First-principles data

Crystal; Space group; Case; Theory; Remark; Result; measured
CrFeO6Te; No. 113; neutral missing Cr atom; r²SCAN+U; -; change of the net moment by a vacancy 0.00 μB; -
Rb3Sn4; No. 71; (001) facet; r2SCAN; on (001), nearest to Rb and Sn; "barrier to splitting adsorbed H2O in r2SCAN 0.76 eV; barrier to splitting gaseous H2O in r2SCAN 0.19 eV; energy of H2O's fragments side by side in r2SCAN -0.07 eV; transition-state energy for splitting H2O in r2SCAN 0.189 eV"; -
sodium zirconate; No. 15; -; HSE06; -; formation energy -2.66 eV per atom; -
Hf3MgN4; No. 65; (021) facet; the study of adsorption in HSE06+D4 (starting from r²SCAN's structures); -; "adsorption energy of H by HSE06+D4 -0.36 eV; adsorption energy of Cl by HSE06+D4 -2.47 eV; adsorption energy of H less that of Cl by HSE06+D4 2.11 eV"; -
ordered Sn0.5Ge0.5O2; No. 65; -; a search for hops corrected in HSE06 (with a learned potential, which alone relaxed some or all structures); here with no correction for the supercell's size; migration barrier for interstitial Cu along the easiest path, by HSE06 0.081 eV; -
CuAlP2S6; R3; -; derived from HSE06, and from the study of doping limits (r²SCAN+rVV10, against HSE06's band edges); -; span between the two doping limits 0.24 eV; -
InSb3Se6; P21/m; -; r²SCAN+rVV10; -; energy of the cheapest swap of two unlike atoms 0.68 eV; -
manganese; No. 225; no spin; r2SCAN; -; volume 10.4 Å³ per atom; Mn (I-43m): volume 12.21 Å³/atom (298 K, diffraction)
La4Co2Sn5; Amm2; (001) surface; r2SCAN; -; adsorption energy of whole H2O in r2SCAN -0.69 eV; -
Sr2V5O9; P4/mmm; -; r2SCAN; -; "largest atomic moment 0.77 μB; magnetisation 0.01 T; size of the spin polarisation at Fermi level 29 %"; -
Au2Ga2In; No. 194; -; r2SCAN; -; net magnetic moment 0.00 μB per atom; -
Zn2Zr13; No. 2; (012) facet; r2SCAN; -; surface energy 1.75 J/m²; -
FeHoSi3; No. 107; -; r2SCAN; -; formation energy -0.49 eV per atom; -
Cs3F6In; No. 225; -; r²SCAN+rVV10; -; net magnetic moment 0.00 μB per atom; -
In5SnSb3Te; C2221; -; the study of doping limits (r²SCAN+rVV10, against HSE06's band edges); -; "p-type doping limit above the valence-band top 0.27 eV; n-type doping limit below the conduction-band bottom -0.15 eV; lower doping limit -0.15 eV"; -
ZrSiSe; P4/nmm; -; r2SCAN; -; formation energy -1.20 eV per atom; -
Ag3BiSe3; No. 161; -; an optimally tuned hybrid (PBE-based, with a spin-orbit correction); -; calculated excess of the least direct gap over the band gap, by the optimally tuned hybrid 0.46 eV; -
NO2Zr6; No. 58; Zn interstitial; LDA; -; "binding energy of one added Zn atom -2.33 eV; voltage for one added Zn atom -1.17 V; volume that one added Zn atom takes up 16.9 Å³; change of the cell's net moment with one Zn atom added 0.00 μB"; -
W15Ru48Al; Fmm2; -; r2SCAN; -; net magnetic moment 0.00 μB per atom; -
GdPt; Pnma; -; BEEF-vdW; the magnetic order is undecided; net magnetic moment 3.56 μB per atom; net moment 3.35 μB/atom (at 4.2 K, from the spontaneous magnetisation)
Ba6Ga2O10; No. 87; -; r2SCAN; -; "density 5.79 g/cm³; energy above competing phases 28 meV/atom; cohesive energy 5.10 eV/atom"; -
Sr2VN3; C2/c; (010) surface; r2SCAN; -; ionization potential 2.29 eV; -
Er2MgSe4; No. 62; -; r²SCAN+rVV10; -; formation energy -1.95 eV per atom; -
Ce2Zn; C2/c; -; r2SCAN; -; calculated band gap 0.00 eV; -